Calculated properties

Re3CdGe2 (P6/mmm) was studied in HISS, where its volume per atom equals 18 A^3/atom. Within LDA, the (100) surface of Sc2In3 (P4/m) (10.6 Å film) (remark: doubtful: it includes the strain energy of another functional's geometry) is found to have a surface formation energy of 1.3 J m⁻². Mn_{Fe} in Ni2PdFeN (P4/mmm, tetragonal) (substituted fraction x = 1/6) was studied in PBEsol, where its electronic density of states near the Fermi level (within about 0.4 eV) equals 0.999 states/eV per atom, its spin polarization ratio near the Fermi energy equals -35.23 %, its net spin magnetic moment per cell equals 23.28 Bohr magnetons and its highest spin magnetic moment among all atomic sites equals 2.872 Bohr magnetons. Ir_{Co} in hexagonal CoMnGe (substituted fraction x = 1/12) was studied in r2SCAN+rVV10, where its electronic density of states near the Fermi level (within about 0.4 eV) equals 0.465 states/eV per atom, its spin polarization ratio near the Fermi energy equals -7.98 %, its net spin magnetic moment per cell equals 51.55 Bohr magnetons and its highest spin magnetic moment among all atomic sites equals 3.667 Bohr magnetons. CuPdZrMg (F-43m, cubic) was studied in PET-OMat-S (machine-learned potential), where its polycrystalline longitudinal sound velocity equals 4.677 km s⁻¹, its S-wave velocity of the polycrystalline material equals 2.167 km s⁻¹ and its elastic-constant Debye temperature TD equals 282.4 K. Within PET-MAD-S 1.6 (machine-learned potential), Sn2Al3RuY3 (P-62m, hexagonal) is found to have a bulk elastic modulus of 76 GPa. Neutral Va_{Ti} in O3-TiLiS2 (calculated in a cell of 52 atoms) was studied in r2SCAN, where its electronic density of states near the Fermi level (within about 0.4 eV) equals 0.443 states/eV per atom. Within HSE06, ZnHgSSe (11-20) (R3m, rhombohedral) (6.0 Å thick layer) is found to have an E_vac − E_CBM of 4.0 eV. Ruddlesden-Popper Sr2TiO4 (I4/mmm) was studied in r2SCAN+SOC, where its volume per atom equals 14 A^3/atom. Measurements on it find a volume of 13.58 Å³/atom (diffraction). Ca2NH (11-20) (R-3m, rhombohedral) (10.6 Å thick layer) was studied in r2SCAN+rVV10, where its ionization potential (IP) equals 3.0 eV. Within SevenNet-0 (machine-learned potential), Mn substituting for Co in LaCoIn5 (P4/mmm) (1 in 4) is found to have a substitutional energy of 0.3 eV. Within r2SCAN+D3(BJ)+SOC, AlAu2La2 (101) (P4/mbm, tetragonal) (10.8 Å thick layer) is found to have an electronic density of states near the Fermi level (within about 0.2 eV) of 0.658 states/eV per atom.